| Crystal | Space group | Case | Theory | Remark | Result | experiment |
|---|---|---|---|---|---|---|
| MoCoAl2 | P4/mmm | - | GGA-PBE | - | avg. Fermi velocity vF 3.925 10⁵ m/s | - |
| CuInClBr | Amm2 | - | optB88-vdW | - | avg. Fermi velocity vF 2.471 10⁵ m/s | - |
| fluorite-type TbH2 | - | -2.25% biaxial strain in (111), no Poisson relaxation | LDA (VWN) | not the ground state | avg. Fermi velocity vF 0.487 10⁵ m/s; spin polarisation in the vicinity of the Fermi level -93.80 %; highest spin moment of any atom 5.892 μB | unstrained TbH2 (Fm-3m): ordered moment 7.6 μB (for Tb, 4.6 K, neutron diffraction) |
| L12 TiPd3 | Pm-3m | - | DFT-LDA | - | avg. Fermi velocity vF 2.599 10⁵ m/s | - |
| B2 AgGd | Pm-3m | - | GGA-PBE | - | avg. Fermi velocity vF 4.463 10⁵ m/s; highest spin moment of any atom 7.477 μB | - |
| LiGa2 | P6/mmm | - | PBE+D3(BJ) | doubtful | avg. Fermi velocity vF 9.445 10⁵ m/s | - |
| BaZrO2 | R3m | uniaxial strain ε = -3% along [0001] | GGA-PBEsol | - | avg. Fermi velocity vF 1.853 10⁵ m/s | - |
| LiPb | P-6m2 | - | PBE+D3(BJ)+SOC | doubtful | avg. Fermi velocity vF 10.42 10⁵ m/s | - |